First-principles data

ZrRh5 (P2/m) | HSE06 | mean atomic volume 15 Å3/atom
Sc$_2$Cl$_2$I$_3$Br (P1, no. 1) | r2SCAN+D3(BJ) | hole effective mass (harmonic mean over directions) 0.989 m₀ | ω$_{max}$(Γ) of the simulation cell 311.5 1/cm | mixing energy relative to ScClI$_2$ and ScClBr$_2$ in the C2/m structure 2.873 meV/atom
MgTe (magnesium telluride) (Fm$\bar{3}$m, no. 225), +0.5% (001) biaxial strain | HSE06 | calculated minimum direct band gap 2.958 eV [experiment: unstrained MgTe (F-43m): band gap 3.6 eV]
CdThBr$_6$ (C2/m, no. 12) | rVV10 | calculated electronic band gap 2.6 eV
Mg$_2$LaPt$_2$ (I4/mmm, no. 139) | rVV10 | DOS within ~0.2 eV of E$_F$ 0.453 states/eV per atom
AlAsO$_4$ (aluminium arsenate) (Fd$\bar{3}$m, no. 227) | HSE06 | ω$_{max}$(Γ) of the simulation cell 1039 1/cm
Ca$_3$Fe$_2$PbO$_9$ (P$\bar{3}$m1, no. 164), in the unit cell of Ba$_3$Fe$_2$PbO$_9$ | PBEsol | lowest ω$_{opt}$(Γ) (< 0 if imaginary) -181.8 1/cm
ScAlN$_2$ (P4/mmm, no. 123) | WC | mean atomic volume 10 Å3/atom
Ta$_2$VC$_3$ (P$\bar{3}$m1, no. 164) | PET-OMAD-S (machine-learned potential) (remark: without LO-TO splitting) | highest Γ-point phonon frequency 684 1/cm
CdSnGeO$_4$ (Pmc2$_1$, no. 26) | HSE06 | lowest ω$_{opt}$(Γ) (< 0 if imaginary) 63.03 1/cm
PdCo$_8$ (I4/mmm, no. 139), +2% (001) biaxial strain | MEAM (force field) | mean atomic volume 12 Å3/atom
KGeO$_6$I (P312, no. 149), [1$\bar{1}$00] axis strained by +2.4%, remaining dimensions unchanged | r2SCAN (remark: without LO-TO splitting) | highest Γ-point phonon frequency 709 1/cm
Ti$_6$LiZn$_2$Sn$_3$ (C2/m, no. 12) | r2SCAN | bulk modulus 107 GPa
TiSi$_3$C$_4$ (Amm2, no. 38), +1% (001) biaxial strain | GFN1-xTB (tight binding) | energy difference ΔE with respect to the unstrained lattice 1.999 meV/atom | direction-averaged in-plane stress σ$_{ip}$ (positive for tension) 2.806 GPa
YAu$_2$Mg$_2$ (I4/mmm, no. 139) | PET-MAD-S 1.6 (machine-learned potential) | elastic stiffness c11 72.88 GPa | elastic stiffness c12 80.04 GPa | elastic stiffness c13 67.65 GPa | elastic stiffness c33 134.7 GPa | elastic stiffness c44 25.72 GPa
Al$_3$PAsSb (P3m1, no. 156) | HSE06 (remark: doubtful: it includes the strain energy of another functional's geometry) | ΔE$_f$ -0.5 eV per atom
CdSiBr$_6$ (R$\bar{3}$, no. 148) | HSE06 (remark: doubtful) | hole effective mass (harmonic mean over directions) 1.177 m₀
HfTiN$_2$ (Pmmn, no. 59) | r2SCAN | DOS within ~0.2 eV of E$_F$ 0.355 states/eV per atom
Mn2FeSi (P4/mmm), on the lattice of Mn2FeZn | PBEsol+SOC | net magnetization 1.2 Bohr magnetons per atom
La2MnSn (R3m) | PET-OMat-S (machine-learned potential) (remark: not the ground state) | lowest ω$_{opt}$(Γ) (< 0 if imaginary) 89.58 1/cm
CrB-type HfAl | WC (remark: doubtful: it includes the strain energy of another functional's geometry) | ΔE$_f$ -0.4 eV per atom [experiment: formation enthalpy -0.4135 eV/atom (direct synthesis calorimetry)]
ScZrGe (P4/nmm, no. 129) | r2SCAN | mean atomic volume 21 Å3/atom
TaNbPd$_{10}$ (C2/m, no. 12) | LDA (remark: doubtful: it includes the strain energy of another functional's geometry) | ΔE$_f$ -0.4 eV per atom
Pt$_5$Ag$_3$ (R$\bar{3}$m, no. 166) | optB88-vdW | DOS within ~0.2 eV of E$_F$ 0.731 states/eV per atom
LuTiN$_2$ (R$\bar{3}$m, no. 166), in the unit cell of YTiN$_2$ | r2SCAN | DOS within ~0.2 eV of E$_F$ 0.366 states/eV per atom | avg. Fermi velocity v$_F$ 5.244 10⁵ m/s | intraband plasma frequency ω$_p$ (isotropic average) 5.160 eV | free-carrier plasma energy in the ab plane 5.182 eV | Drude plasma frequency for light polarized along c 5.115 eV | ⟨ρλ⟩ (orientational average) 10.81 10⁻¹⁶ Ω m²
Cd$_2$Si$_2$PAs$_3$ (C2, no. 5) | PBEsol | electron effective mass 0.08 m₀
TaGeP (P4/nmm, no. 129) | revTPSS | DOS within ~0.2 eV of E$_F$ 0.239 states/eV per atom
MgZn$_4$S$_4$Se (R3m, no. 160), +1% (0001) biaxial strain | PET-OMat-S (machine-learned potential) | mean atomic volume 22 Å3/atom
Ba2AsCl (R-3m), on the lattice of Ba2PCl | PBEsol (remark: without LO-TO splitting) | highest Γ-point phonon frequency 157 1/cm
SrFI (P4/nmm, no. 129) | AM05 | ΔE$_f$ -3.0 eV per atom
In3Al4SbAs6 (Cm) | HSEsol | mean atomic volume 25 Å3/atom
TiSi$_2$S$_6$ (P$\bar{3}$1m, no. 162) | vdW-DF2 | mean atomic volume 19 Å3/atom